Calculated properties

According to PBE, a 2D sheet of MnBi$_2$Te$_4$ (manganese bismuth telluride) (+1% biaxial strain in its plane) has a net moment of 0.7 μB per atom. According to PBE, orthorhombic KOTeTi [Pmm2] (+1% biaxial strain in the (010) plane) has a net moment of 0.3 μB per atom. At the BLYP level, rhombohedral CuZn$_4$O$_5$ (copper zinc oxide) [R3m] shows a net moment of 0.0 μB per atom. At the r2SCAN level, Na3Co2O4 [Cmcm] shows a net moment of 0.3 μB per atom. According to r2SCAN, triclinic Co$_2$Zn$_3$O$_5$ (cobalt zinc oxide) [P-1] has a net moment of 0.0 μB per atom. At the PBE level, a 2D sheet of TiVO$_4$ (titanium vanadium oxide) (-0.8% biaxial strain in its plane) shows a net moment of 0.2 μB per atom. According to PBE+U, triclinic Sr$_2$Fe$_2$Ni$_5$F$_{18}$ (strontium iron nickel fluoride) [P-1] has a net moment of 0.2 μB per atom. At the LDA level, MoVS4 [P-6m2] (-2.4% biaxial strain in the (0001) plane) shows a net moment of 0.0 μB per atom. According to r2SCAN, orthorhombic SrScFe$_2$O$_5$ (strontium scandium iron oxide) [Pmma] has a net moment of 0.1 μB per atom. At the r2SCAN level, orthorhombic Co$_2$Mn$_2$O$_7$ (cobalt manganese oxide) [Fdd2] shows a net moment of 0.2 μB per atom. According to PBE, orthorhombic Ba$_2$LaNi$_3$O$_7$ (barium lanthanum nickel oxide) [Pmmm] has a net moment of 0.2 μB per atom. According to LDA, FeCo3 [Pm-3m] has a net moment of 1.7 μB per atom. At the WC level, monoclinic Fe-Co-Pd-Ni compound Fe$_2$Co$_2$Pd$_3$Ni [P2/m] shows a net moment of 1.4 μB per atom. According to PBE, rhombohedral iron palladium [R-3m] has a net moment of 1.6 μB per atom. Experimentally, Fe0.5Pd0.5 (alloy, Fm-3m) has a saturation moment per atom of 1.586 μB. According to PBEsol, CaCu5-type LaCo5 [P6/mmm] (at 3 GPa) has a net moment of 1.1 μB per atom. In the lab, LaCo5 (P6/mmm) at ambient pressure shows a saturation moment per atom of 1.22 μB. At the vdW-DF-cx level, LuVHg [Fmm2] (-3% biaxial strain in the (010) plane) shows a net moment of 0.0 μB per atom. According to mBJ, rhombohedral Fe$_3$GaO$_6$ (iron gallium oxide) [R3] (-0.5% biaxial strain in the (0001) plane) has a net moment of 0.5 μB per atom. At the PBEsol level, tetragonal O$_2$RhS$_2$Sr$_2$ [I4/mmm] shows a net moment of 0.2 μB per atom. According to HSE06, Sr2RuTaO6 [P4/mmm] has a net moment of 0.1 μB per atom. At the PBE+U level, CsTiV2O7 [P2/c] shows a net moment of 0.1 μB per atom. According to PBE, orthorhombic Fe-Co-Ni compound FeCoNi$_2$ [Pmma] (+1.6% biaxial strain in the (001) plane) has a net moment of 1.4 μB per atom. According to LDA, ZnMnTe2 [C2/m] has a net moment of 0.0 μB per atom. At the PBEsol level, tetragonal Ti-Co-Ni compound TiCo$_2$Ni [P4/mmm] shows a net moment of 0.4 μB per atom. According to r2SCAN, tetragonal YPb$_2$Mn$_3$O$_8$ (yttrium lead manganese oxide) [P4/mmm] has a net moment of 0.9 μB per atom.